ordered Mg₀.₂Hg₀.₈Te (space group No. 119) by r2SCAN+rVV10 → atomic volume 34.5 Å3/atom
RbTlS4 (space group P1) by r2SCAN+rVV10 → atomic volume 28.5 Å3/atom
Ni7Ir3 (space group C2/m) by DFT-r2SCAN → atomic volume 11.8 Å3/atom
Sn₂MgO₃ (space group No. 62) by HSEsol → atomic volume 15.2 Å3/atom
TiLu₂O₅ (space group No. 63) by DFT-r2SCAN → atomic volume 14.0 Å3/atom
Sc2Si2O7 (space group P21/m) by r2SCAN+rVV10 → atomic volume 11.1 Å3/atom [observed: Sc2Si2O7 (C2/m): volume 11.47 Å³/atom (diffraction)]
Ge₃₂Se₃₁S (space group No. 221) by DFT-r2SCAN → atomic volume 22.1 Å3/atom
CuIn24As7Te24 (space group P1) by r2SCAN+rVV10 → atomic volume 33.3 Å3/atom
Co₁₂Na₂P₇ (space group No. 174) by DFT-r2SCAN → atomic volume 11.4 Å3/atom
ReSn₇Cd₈Cu₁₆Te₁₆S₁₆ (space group No. 42) by r2SCAN+rVV10 → atomic volume 24.8 Å3/atom
Y6Ni2Cu (space group Immm) by DFT-PBEsol → atomic volume 23.2 Å3/atom
InHg₂CuSe₄ (space group No. 8) by DFT-HSE06 → atomic volume 27.1 Å3/atom
hafnium germanate (space group No. 141) by DFT-r2SCAN → atomic volume 11.6 Å3/atom [observed: HfGeO4 (I41/a): volume 10.34 Å³/atom (diffraction)]
NiSc₃Ge₂ (space group No. 62) by DFT-r2SCAN → atomic volume 18.6 Å3/atom
Zn3BeO4 (space group I-42m) by DFT-r2SCAN → atomic volume 10.3 Å3/atom
Sr₈As₅Te (space group No. 82) by r2SCAN+rVV10 → atomic volume 30.6 Å3/atom